{"compound": "BiScO₃", "space_group": "Cc", "method": "PBE", "theoretical Eg^dir [eV]": 2.835}
{"compound": "AlInSc₂N₄", "space_group": "C2/m", "method": "LDA", "theoretical Eg^dir [eV]": 1.765}
{"compound": "rock salt KCl", "method": "HSE06@PBE", "theoretical Eg^dir [eV]": 6.478, "lab value": "band gap 8.5 eV (NaCl structure, approximate value)"}
{"compound": "IrP₃", "space_group": "Im3̄", "system": "lattice fixed to that of IrAs₃", "method": "r²SCAN", "theoretical Eg^dir [eV]": 0.569}
{"compound": "Hf₂SiN₄", "space_group": "Pm", "system": "lattice fixed to that of Ge₂SiN₄", "method": "PW91", "theoretical Eg^dir [eV]": 0.815}
{"compound": "In₂YN₃", "space_group": "Immm", "system": "(001)-plane biaxial strain: +0.8%", "method": "HSE06@PBE", "theoretical Eg^dir [eV]": 1.351}
{"compound": "ZnCd₅Te₆", "space_group": "R3", "method": "HSE06@PBE", "theoretical Eg^dir [eV]": 1.545}
{"compound": "TiLi₄O₄", "space_group": "Cmcm", "method": "PBEsol", "theoretical Eg^dir [eV]": 4.673}
{"compound": "rock-salt CaS", "space_group": "Fm-3m", "system": "+2.25% shear strain between [110] and [001]", "method": "GW (G0W0@PBE)", "theoretical Eg^dir [eV]": 5.009, "lab value": "unstrained CaS (Fm-3m): smallest direct gap 5.3 eV"}
{"compound": "ordered W₀.₅Mo₀.₅O₃", "space_group": "P2₁/m", "system": "(001)-plane biaxial strain: +1%", "method": "HSE06@PBE", "theoretical Eg^dir [eV]": 1.763}
{"compound": "Mo2SSe3", "space_group": "P3m1", "system": "+3.6% uniaxial strain along [0001]", "method": "PBEsol", "theoretical Eg^dir [eV]": 0.960}
{"compound": "SrNb2O6", "space_group": "P4/mmm", "system": "+0.75% biaxial strain in the (001) plane", "method": "PBEsol", "theoretical Eg^dir [eV]": 2.102, "lab value": "unstrained SrNb2O6 (P21/c): band gap 4.18 eV (powder, UV-vis diffuse reflectance absorption edge)"}
{"compound": "MgTe", "space_group": "P6₃/mmc", "system": "at p = 2 GPa", "method": "GW (G0W0@PBE)", "theoretical Eg^dir [eV]": 1.664, "lab value": "MgTe (F-43m) at ambient pressure: band gap 3.6 eV"}
{"compound": "NbAgO₃", "space_group": "Pm3̄m", "system": "lattice fixed to that of NaNbO₃", "method": "GW (G0W0@LDA)", "theoretical Eg^dir [eV]": 2.939, "lab value": "unstrained NbAgO3 (Pbcm): band gap 2.8 eV (polycrystal, UV-vis absorption)"}
{"compound": "TaInCl₈", "space_group": "P2", "method": "HSE03", "theoretical Eg^dir [eV]": 3.583}
{"compound": "ordered Sn₀.₂₅Si₀.₂₅Ge₀.₅", "space_group": "P4̄m2", "method": "HSEsol", "theoretical Eg^dir [eV]": 0.631}